Ge₂SiSn [P4̄m2] | MACE-MPA-0 (machine-learned potential) | volume: 25.0 Å³/atom
FePt [R3̄m] | SevenNet-0 (machine-learned potential) | volume: 14.2 Å³/atom; vs measured: FePt (P4/mmm): volume 13.70 Å³/atom (diffraction)
cubic AsB | MACE-MPA-0 (machine-learned potential) | volume: 13.9 Å³/atom; vs measured: volume 13.63 Å³/atom (diffraction)
SnGe2O6 [C2] | rigid-ion Morse (force field) | volume: 18.1 Å³/atom
CaGaGeH [P3m1] | PW91 | volume: 18.0 Å³/atom; vs measured: volume 17.90 Å³/atom (diffraction)
zinc-blende CdSe | bond-order (force field) | volume: 27.6 Å³/atom; vs measured: CdSe (P63mc): volume 28.05 Å³/atom (diffraction)
BiSbSeTe₂ [R3m] | PET-OMat-S+D3(BJ) (machine-learned potential) | volume: 30.6 Å³/atom
Ga₂SeTe [R3m] | MACE-MPA-0+D3(BJ) (machine-learned potential) | volume: 27.0 Å³/atom